First-principles data

At the GGA-PBE level, Cd3Zn5S5Se3 (space group Cm) shows a V/N of 24 Å3/atom.

At the LDA level, SnGe (space group P63mc) shows a V/N of 28 Å3/atom.

At the GFN1-xTB (tight binding) level, HfGeSi4N8 (space group Pm) shows a V/N of 12 Å3/atom.

At the r²SCAN level, rutile-type CaBr2 shows a V/N of 34 Å3/atom. As measured, CaBr2 (Pnnm) has a volume of 32.74 Å³/atom (diffraction).

At the MACE-MPA-0+D3(BJ) (machine-learned potential) level, β-GaS (space group P6_3/mmc, no. 194) shows a V/N of 22 Å3/atom. In experiments on it, the volume is 21.57 Å³/atom (diffraction).

According to PET-OMat-S (machine-learned potential), C1 N3 Nb2 Ta2 (space group P3m1, no. 156) has a V/N of 11 Å3/atom.

At the PET-OMAD-S (machine-learned potential) level, ordered Sn0.25Si0.75 (space group I-42d, no. 122) shows a V/N of 18 Å3/atom.

At the PET-MAD-S 1.6 (machine-learned potential) level, Y3TlSi (space group Pm-3m) shows a V/N of 31 Å3/atom.

At the GGA-PBEsol level, Th2S3-type Ti2O3 shows a V/N of 9 Å3/atom. Measurements on Ti2O3 (R-3c) find a volume of 10.53 Å³/atom (diffraction).

At the r²SCAN level, ordered SrHf0.5Ti0.5O3 (space group I4/m, no. 87) shows a V/N of 13 Å3/atom.

According to GGA-PBE, H2 O4 P1 Rb1 (space group P2_1/m, no. 11) has a V/N of 14 Å3/atom. Experimentally, it has a volume of 13.58 Å³/atom (diffraction).

According to GGA-PBEsol, orthorhombic Ni2Si has a V/N of 11 Å3/atom. As measured, it has a volume of 10.92 Å³/atom (diffraction).

At the PBE+D3(BJ) level, ordered Na0.5Li0.5NbBr6 (space group Pc, no. 7) shows a V/N of 29 Å3/atom.

According to PET-OMat-S (machine-learned potential), In3GaAl4 (space group Pm) has a V/N of 21 Å3/atom.

According to Stillinger-Weber (force field), Zn2SeTe (space group P2) (remark: doubtful: it relaxed to a cell whose proportions differ from the given one's by over 8%) has a V/N of 24 Å3/atom.

At the r²SCAN level, scandium indium oxide (ScInO3) (space group R3c, no. 161) shows a V/N of 12 Å3/atom.